formula, symmetry, system, expt., method, remark, result
ZnAuPdZr, F-43m, -, -, DFT (PBE), -, heat of formation -0.56 eV atom⁻¹
InNaRb2P2, Ibam, -, -, HSE06 hybrid DFT, -, volume 29.3 Å^3/atom
ZnGd2Si2, P4/mbm, -, -, r2SCAN meta-GGA, -, E_hull (compound itself excluded from the hull) 84 meV/atom
KLiPdS2, C2/m, -, -, r2SCAN+rVV10, -, magnetic moment 0.00 μB per atom
CrLiCl2F, Pmmm, -, -, r2SCAN+U, -, volume 17.0 Å^3/atom
Be3PbO4, P-62c, -, -, HSE06 hybrid DFT, -, calculated min. direct gap 4.48 eV
Co2VTaAs2, Pmn2_1, -, -, r2SCAN meta-GGA, -, maximum on-site magnetic moment 1.57 μ_B; net magnetization 0.00 T; magnitude of the spin polarisation P at the Fermi energy 0.0 %; energetic preference for ferromagnetism over the lowest-lying alternative ordering -12.5 meV per magnetic atom
MnCdTe2, R3m, -, -, r2SCAN+rVV10, -, volume 32.8 Å^3/atom
Pt3AgO6, Cmmm, -, -, r2SCAN meta-GGA, the magnetic order is undecided, magnetic moment 0.06 μB per atom
CdNi4Zr, R-3m, -, -, r2SCAN meta-GGA, -, volume 13.5 Å^3/atom
BaCuO2 (barium cuprate), Pnma, -, -, r2SCAN meta-GGA, -, heat of formation -1.83 eV atom⁻¹
Cu2BaAs4, I4/mmm, -, -, r2SCAN+rVV10, -, calculated density 6.01 g/cm³; E_hull (compound itself excluded from the hull) 77 meV/atom; cohesive energy per atom 3.64 eV atom⁻¹; N(EF) 0.26 per eV per atom
RhCuK2Br6, R-3, ISPIN = 1, -, r2SCAN+rVV10, -, calculated density 4.62 g/cm³; cohesive energy per atom 3.11 eV atom⁻¹
RuBiNa2O6, R-3, -, -, r2SCAN meta-GGA, -, volume 13.2 Å^3/atom
SiO2 (silica), I-4m2, -, "SiO2 (amorphous, fused quartz): Young's modulus = 73 GPa; SiO2 (amorphous, vitreous): shear modulus = 31 GPa (298 K)", r2SCAN meta-GGA, -, shear elastic modulus 29 GPa; modulus of elasticity 62 GPa
LiGaS2 (lithium thiogallate), I-42d, -, -, r2SCAN meta-GGA, -, electron effective mass 0.41 mₑ
YPtAs, P-62m, -, -, r2SCAN meta-GGA, -, magnetic moment 0.00 μB per atom
TaSCl3, P-1, compare: mixture, -, RPBE against the same mixture, -, energy above the competing-phase mixture (RPBE) -5 meV/atom
AlEu2O3N, I4mm, -, -, r2SCAN meta-GGA, -, maximum on-site magnetic moment 6.13 μ_B; net magnetization 1.67 T; magnitude of the spin polarisation P at the Fermi energy 100 %; energetic preference for ferromagnetism over the lowest-lying alternative ordering 7 meV per magnetic atom
TlCe, Cmcm, -, -, r2SCAN meta-GGA, -, maximum on-site magnetic moment 1.13 μ_B; net magnetization 0.00 T; magnitude of the spin polarisation P at the Fermi energy 0.0 %; energetic preference for ferromagnetism over the lowest-lying alternative ordering -1 meV per magnetic atom
Ga6Y, P4/nbm, -, -, r2SCAN meta-GGA, -, calculated band gap Eg 0.00 eV
L12 PtMn3, -, -, volume = 14.08 Å³/atom (diffraction), DFT (PBE), -, volume 12.9 Å^3/atom
GaLa3I4, Immm, -, -, rev-vdW-DF2, -, calculated density 5.39 g/cm³; E_hull (compound itself excluded from the hull) 84 meV/atom; N(EF) 0.30 per eV per atom
FeLiF4, I4_1md, -, -, PBE0, -, calculated min. direct gap 6.00 eV; calculated density 3.53 g/cm³